DFT results

According to r2SCAN, Pd$_2$TiO$_6$ (C2/m) has a modulus of elasticity in shear of 38 GPa and a Young's modulus of elasticity of 102 GPa.

According to r2SCAN, LiInS2 (R-3m) has a modulus of elasticity in shear of 36 GPa and a Young's modulus of elasticity of 88 GPa.

At the PBEsol level, LiCuAs (F$\bar{4}$3m) shows a modulus of elasticity in shear of 29 GPa and a Young's modulus of elasticity of 77 GPa.

According to r2SCAN, MgHf$_2$CoNi$_2$Sb$_2$As (P3m1) has a modulus of elasticity in shear of 74 GPa and a Young's modulus of elasticity of 186 GPa.

According to r2SCAN+rVV10, BaZrPo$_3$ (Pnma) has a modulus of elasticity in shear of 20 GPa and a Young's modulus of elasticity of 50 GPa.

According to r2SCAN+rVV10, B<sub>4</sub>N<sub>4</sub>Zn (P-3m1) has a modulus of elasticity in shear of 87 GPa and a Young's modulus of elasticity of 212 GPa.

At the r2SCAN+rVV10 level, Cu$_2$CdGeTe$_4$ (I$\bar{4}$2m) shows a modulus of elasticity in shear of 23 GPa and a Young's modulus of elasticity of 59 GPa.

At the r2SCAN level, Ba$_3$SrGa$_4$Al$_2$O$_{12}$Te (Cm) shows a modulus of elasticity in shear of 32 GPa and a Young's modulus of elasticity of 85 GPa.

At the r2SCAN+rVV10 level, nevskite (bismuth monoselenide) (P$\bar{3}$m1) shows a modulus of elasticity in shear of 19 GPa and a Young's modulus of elasticity of 47 GPa.

According to r2SCAN+U, YWO4 (Cmmm) has a modulus of elasticity in shear of 82 GPa and a Young's modulus of elasticity of 216 GPa.

At the r2SCAN+rVV10 level, ordered BeSe$_{0.8}$S$_{0.2}$ (I$\bar{4}$) shows a modulus of elasticity in shear of 60 GPa and a Young's modulus of elasticity of 145 GPa.

According to r2SCAN, B$_{22}$P$_3$S$_4$ (P$\bar{3}$m1) has a modulus of elasticity in shear of 55 GPa and a Young's modulus of elasticity of 133 GPa.

In the lab, MnTe (F-43m) shows a Young's modulus of 34 GPa (film, nanoindentation on the). According to r2SCAN+rVV10, manganese telluride (P4/nmm) has a modulus of elasticity in shear of 14 GPa and a Young's modulus of elasticity of 33 GPa.

According to r2SCAN+rVV10, Mg$_2$SnAs$_2$ (P$\bar{3}$m1) has a modulus of elasticity in shear of 36 GPa and a Young's modulus of elasticity of 89 GPa.

At the PBEsol level, Ba$_2$AgO$_3$ (Immm) shows a modulus of elasticity in shear of 40 GPa and a Young's modulus of elasticity of 104 GPa.

At the r2SCAN+rVV10 level, BiInS2 (P63/mmc) shows a modulus of elasticity in shear of 20 GPa and a Young's modulus of elasticity of 54 GPa.